First-principles data

- Co$_2$Pd$_4$Ni$_3$ [C2/m, No. 12]: PBEsol density of states within about 0.2 eV of the Fermi level 1.209 states/eV per atom, spin polarisation near the Fermi level -72.38 %, largest spin moment on one atom 1.878 μB
- NaCdBr$_3$ [R$\bar{3}$, No. 148]: r2SCAN bulk modulus 25 GPa
- SrNi3O4 [Cmmm]: HSE06 largest spin moment on one atom 1.617 μB
- Mg$_3$Y$_3$PtCu$_2$ [P$\bar{6}$2m, No. 189], at a pressure of 8 GPa: OFR2 density of states within about 0.2 eV of the Fermi level 0.949 states/eV per atom
- Ti$_2$AuNiCu$_2$In$_2$ [P$\bar{4}$m2, No. 115]: PBEsol bulk modulus 147 GPa
- Ag$_2$Zn$_3$Ga$_3$ [R32, No. 155]: LDA density of states within about 0.2 eV of the Fermi level 0.170 states/eV per atom
- Cr2B3 [Cmcm]: MACE-MPA-0 (machine-learned potential) formation energy -0.44 eV/atom
- MgGeO3 [P21/m], +1.5% uniaxial strain along [010]: HSE06+D3 longest distance from Ge to its first shell of neighbours 1.783 Å, mean transverse strain -0.244 %
- FeCo$_5$Pd [R3m, No. 160]: r2SCAN density of states within about 0.2 eV of the Fermi level 0.862 states/eV per atom, spin polarisation near the Fermi level -68.29 %, largest spin moment on one atom 2.830 μB
- TaW$_8$ [I4/mmm, No. 139]: EAM (force field) (remark: without LO-TO splitting) highest zone-center phonon frequency 206 cm-1
- Pd$_2$Pt$_6$In [Imm2, No. 44], (100) in-plane biaxial strain of +2.25%, no out-of-plane cell relaxation: HSE06 calculated band gap 0.00 eV
- Sc$_4$InGaN$_2$ [P$\bar{6}$m2, No. 187]: PBEsol+SOC calculated band gap 0.00 eV
- Cr$_2$MoVC$_2$ [Pm]: PBEsol formation energy -0.28 eV/atom
- HfCr$_2$N [Amm2, No. 38]: r2SCAN (remark: doubtful) volume 14.3 Å³/atom
- Sn$_2$Te$_3$ [R$\bar{3}$m, No. 166], biaxial ε$_∥$ = +3%, (0001) plane: rVV10 lattice constant a 4.485 Å, lattice constant c 58.67 Å, density 6.048 g/cm³, mean distance to the nearest neighbour 3.070 Å, shortest distance from Sn to its first shell of neighbours 3.030 Å, longest distance from Sn to its first shell of neighbours 3.417 Å
- NpPt$_2$Ge$_2$ [I4/mmm, No. 139]: MGGAC (remark: not the ground state) density of states within about 0.2 eV of the Fermi level 0.650 states/eV per atom, spin polarisation near the Fermi level -3.69 %, largest spin moment on one atom 3.906 μB
- Cu2HgSnSeS2Te [Cm]: PET-OMAD-S (machine-learned potential) bulk modulus 61 GPa
- titanium monoselenide (TiSe) [P$\bar{6}$m2, No. 187], lattice fixed to that of ZrSe: PBEsol mean distance to the nearest neighbour 2.721 Å, mean distance from the Ti site to its 6 nearest neighbours 2.721 Å
- Re$_3$Pt$_{12}$Co [P4/mmm, No. 123]: PET-OMat-S (machine-learned potential) shear modulus (Hill average) 86.88 GPa, Young's modulus (Hill average) 233.2 GPa, elastic constant C11 329.5 GPa, elastic constant C12 202.4 GPa, elastic constant C13 203.3 GPa, elastic constant C33 334.7 GPa
- Ti$_2$CrCoPt$_2$Al$_2$ [P$\bar{4}$m2, No. 115]: PET-OMat-S (machine-learned potential) volume 14.1 Å³/atom
- USn [P4/mmm, No. 123]: OFR2 (remark: doubtful: it relaxed to a cell whose proportions differ from the given one's by over 8%) density of states within about 0.2 eV of the Fermi level 1.996 states/eV per atom, mean Fermi velocity 2.042 10⁵ m/s, spin polarisation near the Fermi level 64.33 %, largest spin moment on one atom 2.859 μB
- HfSn2S4Se2 [P-3m1]: r²SCAN+D3(BJ) mean electron effective mass 0.45 m_e
- tetracyanoethylene (C$_6$N$_4$) [P2$_1$/c, No. 14]: rev-vdW-DF2 volume 15.2 Å³/atom
- Zr$_3$GaC [Pm$\bar{3}$m, No. 221]: r2SCAN density of states within about 0.2 eV of the Fermi level 0.432 states/eV per atom, shear modulus (Hill average) 81.67 GPa, Young's modulus (Hill average) 205.8 GPa, elastic constant C11 292.9 GPa, elastic constant C12 67.77 GPa, elastic constant C44 65.75 GPa
- ZrRhGa [P63/mmc]: r²SCAN+SOC density of states within about 0.2 eV of the Fermi level 0.643 states/eV per atom, energy relative to the P-62m structure 75.60 meV/atom
- V$_2$Ta$_3$W$_2$C$_7$ [R3m, No. 160]: PBEsol+DMFT largest lasting moment of a d shell in the paramagnet 0.259 μB, largest instantaneous moment of a d shell 1.778 μB, mass enhancement of the quasiparticles 1.117
- V$_6$Cr$_5$Zn [Immm, No. 71]: PBEsol lowest optical phonon at the zone centre (negative if imaginary) 147.2 cm⁻¹
- C$_{12}$H$_{12}$CrO$_6$ [R3, No. 146], at a pressure of 1.5 GPa: r²SCAN+rVV10 volume 8.8 Å³/atom; vs observed: C12H12CrO6 (R3) at ambient pressure: volume = 10.30 Å³/atom (293 K, diffraction)
- Co2Zn2SnGe [Amm2]: r²SCAN-L calculated band gap 0.00 eV
- NdCu2GeP [I4mm]: HSEsol net magnetic moment 0.62 μB/atom
- ScCsSe2O8 [P-3m1]: LDA mean electron effective mass 0.64 m_e
- BaNbSb$_2$O$_8$ [P$\bar{3}$m1, No. 164]: PBEsol density of states within about 0.4 eV of the Fermi level 0.208 states/eV per atom